DFT results

| Crystal | Space group | System | Method | Remark | Volume [Å³ per atom] | experiment |
|---|---|---|---|---|---|---|
| Fe1 Mg1 Ni4 O8 | F-43m | - | PBE+U | - | 10.4 | - |
| Cd5 Hg1 S6 | Cm | +0.5% isotropic strain within the (001) plane | PET-OMat-S+D3(BJ) (machine-learned potential) | - | 25.5 | - |
| Cu2 S3 Sn1 | Cc | +1.6% isotropic strain within the (100) plane | MACE-MPA-0 (machine-learned potential) | - | 20.8 | unstrained Cu2 S3 Sn1 (Cc): volume 20.11 Å³/atom (diffraction) |
| Cu1 O6 Zn5 | P3m1 | - | SevenNet-0 (machine-learned potential) | - | 12.3 | - |
| SnGeSi2O8 | Immm | - | CHGNet 0.3.0 (machine-learned potential) | - | 9.5 | - |
| Mo3ReS8 | Pmm2 | -0.5% uniaxial strain along [001] | GFN1-xTB (tight binding) | doubtful: it relaxed to a cell whose proportions differ from the given one's by over 8% | 17.7 | - |
| Bi2 Rh1 | P2₁/c | -3% isotropic strain within the (001) plane | GGA-PBEsol | - | 23.4 | unstrained Bi2 Rh1 (P21/c): volume 24.14 Å³/atom (diffraction) |
| C1 Fe1 Mn2 Zn1 | P4/mmm | - | GGA-PBE | - | 11.3 | - |
| hexagonal CdTe | P6₃mc | - | WC | - | 34.4 | CdTe (F-43m): volume 34.01 Å³/atom (diffraction) |
| spinel Na₂WO₄ | - | - | GGA-PBEsol | - | 13.6 | volume 13.59 Å³/atom (298 K, diffraction) |
| Ge2 Pb1 Si1 | R3m | - | GGA-PBE | - | 27.2 | - |
| S1 Se3 Zr2 | Cm | -0.5% isotropic strain within the (100) plane | PBE+D3(BJ) | - | 23.4 | - |
| As1 Ba1 Ge1 Ni2 | C2/m | uniaxial [010] strain of +2% | SevenNet-0 (machine-learned potential) | - | 20.4 | - |
| Ag2 Cl6 Li1 Sc1 | Fm-3m | - | r²SCAN | - | 23.0 | - |
| Hf3 O8 Sn1 | P3m1 | +0.8% isotropic strain within the (0001) plane | SevenNet-0 (machine-learned potential) | - | 30.4 | - |
| Al1 As4 Ga1 In4 Sb2 | P3m1 | - | r²SCAN | - | 28.7 | - |
| Cd1 Hg1 S1 Se1 | R3m | uniaxial [0001] strain of -1% | r²SCAN | - | 27.4 | - |
| As2 F12 Li1 Na1 | R-3m | 1.5 GPa | PET-MAD-S 1.6 (machine-learned potential) | - | 14.0 | - |
| fluorite-type CoSi₂ | Fm-3m | +1.5% isotropic strain within the (001) plane | PET-OMAD-S (machine-learned potential) | - | 12.7 | unstrained CoSi2 (Fm-3m): volume 12.87 Å³/atom (diffraction) |
| rock-salt ZrN | Fm-3m | -0.75% biaxial strain in the (001) plane | AM05 | - | 11.6 | unstrained ZrN (Fm-3m): volume 11.99 Å³/atom (diffraction) |
| C6 Ge1 Si5 | P31m | +1% isotropic strain within the (10-10) plane | GFN1-xTB (tight binding) | - | 11.6 | - |
| RbGaH4 | I-4m2 | - | DFT-LDA | - | 14.9 | - |
| Hg6 Mg1 S1 Se1 Te6 Zn1 | R3m | - | PET-OMat-S+D3(BJ) (machine-learned potential) | - | 31.8 | - |
| Al6 Co1 Rh1 Ru4 | P4mm | +1.5% isotropic strain within the (001) plane | GGA-PBE | - | 13.6 | - |
| pyrite-type PtSb2 | Pa-3 | - | GGA-PBEsol | - | 22.5 | volume 22.28 Å³/atom (diffraction) |
| As1 Ga2 In2 P3 | R3m | uniaxial [0001] strain of +1.5% | GGA-PBEsol | - | 23.5 | - |
| cubic PbZrO₃ | Pm-3m | 8 GPa | GGA-PBEsol | - | 13.6 | PbZrO3 (Pbam) at ambient pressure: volume 14.27 Å³/atom (100 K, diffraction) |
| Ge1 P1 Sb1 Zn1 | I2₁2₁2₁ | - | SevenNet-l3i5 (machine-learned potential) | - | 24.5 | - |
| Ge1 Si7 | R3 | - | DFT-LDA | - | 17.9 | - |
| Ag3 Co3 Sn2 | Pmm2 | -1% isotropic strain within the (100) plane | GGA-PBE | - | 16.3 | - |
| Co1 Ge4 Ni3 | Pm | -2.4% isotropic strain within the (001) plane | GGA-PBEsol | - | 12.7 | - |
| Cd6 Ge1 O2 Si1 | Imm2 | - | SevenNet-l3i5 (machine-learned potential) | - | 19.1 | - |